Computed values

[optB88-vdW] ordered In0.5Ga0.5Se0.5Te0.5 (No. 8): calculated band gap = 0.21 eV
[MACE-MPA-0 (machine-learned potential)] NbTaCN (No. 156), P at the C position, site fraction 1/9: substitution energy = 1.24 eV
[optB86b-vdW] ordered Cs0.2K0.8 (No. 12): density of states at the Fermi level = 0.865 states/eV per atom
[PBE] TaZrC2 (No. 123), (001) biaxial strain, ε∥ = -1.6%: density of states within about 0.4 eV of the Fermi level = 0.251 states/eV per atom
[PBEsol] BiCu(11-20) slab (No. 194), d_slab = 6.5 Å: calculated band gap = 0.00 eV; vs experimental value: bulk BiCu (NiAs type, P63/mmc): band gap = 0 eV (a metal, no gap)
[PBEsol] Au2CaO4 (No. 88): density = 9.210 g/cm³, mean distance to the nearest neighbour = 2.064 Å, lattice constant a = 5.983 Å, lattice constant c = 10.04 Å, mean distance from Ca to its 8 nearest neighbours = 2.488 Å; vs experimental value: a = 5.987, c = 10.043 Å (single crystal, single-crystal structure refinement)
[PBEsol] ordered AlP0.25As0.5Sb0.25 (No. 25), neutral Sb-site vacancy, 32-site supercell: net spin moment of the cell = 0.994 μB
[PBE] IrAg (No. 123) (remark: doubtful: it includes the strain energy of another functional's geometry): energy of mixing from Ir and Ag in the Fm-3m structure = 577.0 meV/atom
[PBEsol] CuNi (P4/mmm), (110) surface, 7.0 Å film: net magnetic moment = 0.30 μB/atom
[LAK] W3NbSe8 (No. 25), neutral Se-site vacancy (site 2 of 4), 24-site supercell: density of states within about 0.4 eV of the Fermi level = 0.166 states/eV per atom
[LDA] B1 AlN(001) slab, d_slab = 18.2 Å (remark: doubtful: it includes the strain energy of another functional's geometry): surface energy = 1.71 J/m2
[PBEsol] SnSi3C4 (P-43m), neutral Sn-on-Si antisite, 64-atom cell, from the pure elements (remark: doubtful: it includes the strain energy of another functional's geometry): formation energy = 2.28 eV